Simulation summary

With r²SCAN, we obtain for a (101)-oriented SrMg2V2O8 surface [I41cd, No. 110] a surface energy per unit area of 0.91 J m-2.

With r²SCAN, we obtain for B19 MoIr [Pmma] a transport spin polarization (negative if minority spins dominate) of 0.00 %, a minimum plasma frequency over all directions of 6.56 eV, a maximum directional plasma frequency ωp,max of 7.34 eV, a ρ × λ of 7.0 10⁻¹⁶ Ω m², a ρλ figure of merit along the optimum axis of 5.9 10⁻¹⁶ Ω m² and a (ρλ)_max (worst axis) of 8.2 10⁻¹⁶ Ω m².

With r²SCAN, we obtain for triclinic WO3 [P-1] a formation energy per atom of -2.31 eV atom⁻¹. In the lab, WO3 (P-1) shows a formation enthalpy of -843 kJ/mol (triclinic).

Calculations on the (10-11) surface of Mg2Ir3Si [R-3m] with r²SCAN yield an E_vac − EF of 3.60 eV.

Calculations on the point defect Va_Se^{0} in LaSc3Se6 [P21/m, No. 11] (Se-rich conditions) with r²SCAN yield a formation energy of 2.35 eV.

With PBE0, we obtain for KSr7Mg16O24 [Cm, No. 8] a volume per atom of 12.3 Å3/atom.

Calculations on calcium copper oxychloride [I4/mmm, No. 139] with r2SCAN+rVV10 yield a volume per atom of 15.7 Å3/atom. In experiments on it, the volume is 15.99 Å³/atom (diffraction).

With r²SCAN, we obtain for Ho2MoC2 [P42/mnm, No. 136] a modulus of elasticity in shear of 89 GPa and a Young modulus of 225 GPa.

Calculations on SnGeF6 [Fm-3m, No. 225] with r2SCAN0 yield a calculated band gap Eg of 6.16 eV.

Calculations on SnVO4 [I41md] with r²SCAN yield a maximum local moment m_max of 0.82 μ_B, a magnetisation μ0M of 0.00 T and an energy by which FM order is favored over the best competing order of -2 meV per magnetic atom.

Calculations on Cs3RaCu4(SO4)8 [P1, No. 1] with r2SCAN+U (remark: the magnetic order is undecided) yield a net magnetic moment μ of 0.06 μB per atom.

With r2SCANh, we obtain for KLaCr2O8 [P21/c, No. 14] a calculated band gap Eg of 3.86 eV.

With r2SCAN+rVV10, we obtain for a (110)-oriented Sr2GaSbO6 surface [I4/m, No. 87] a surface energy per unit area of 1.56 J m-2.

With r²SCAN, we obtain for HfTaCO [P21/m, No. 11] (ISPIN = 1) a density of 13.70 g/cm3, a crystal binding energy relative to isolated atoms of 7.74 eV atom⁻¹ and a DOS at EF of 0.313 per eV per atom.

Calculations on ScIn31Te32S16 [Cm] with HSEsol yield a calculated band gap Eg of 1.87 eV.

With r²SCAN, we obtain for Sc11Ga20RuO48 [F222, No. 22] a bulk modulus K of 181 GPa.

With r²SCAN, we obtain for a neutral Sc vacancy in Sc4MgRh [F-43m] a net moment change per monovacancy (ΔM_vac) of -4.67 μ_B.

Calculations on a (110)-oriented Mg2SnGeP4 surface [I-4, No. 82] with r2SCAN+rVV10 yield a semi-local DFT electron affinity (EA) of 3.78 eV and a semi-local DFT ionization potential (IP) of 5.61 eV.

With r²SCAN, we obtain for TiTaSbO6 [Cc, No. 9] a net magnetic moment μ of 0.00 μB per atom.

Calculations on a (10-10)-oriented Ta3GaC2 surface [P63/mmc, No. 194] with BEEF-vdW, on RPBE's structures yield an E_ads(O) from BEEF-vdW of -1.59 eV.

With r2SCAN+rVV10, we obtain for Ag2Al2TeSe3 [C2, No. 5] a density of 5.13 g/cm3, an energy above the convex hull of competing phases of 29 meV atom⁻¹ and a crystal binding energy relative to isolated atoms of 3.68 eV atom⁻¹.

With HSE06, we obtain for orthorhombic barium digermanide a calculated minimum direct band gap of 1.07 eV. When it is measured, the band gap is 1.0 eV (orthorhombic).

Calculations on rutile titanium dioxide with r²SCAN yield a net magnetic moment μ of 0.00 μB per atom.

Calculations on V5Te4 [C2/m, No. 12] with r²SCAN yield a density of 6.29 g/cm3, an energy above the convex hull of competing phases of 27 meV atom⁻¹, a crystal binding energy relative to isolated atoms of 4.14 eV atom⁻¹ and a DOS at EF of 0.16 per eV per atom.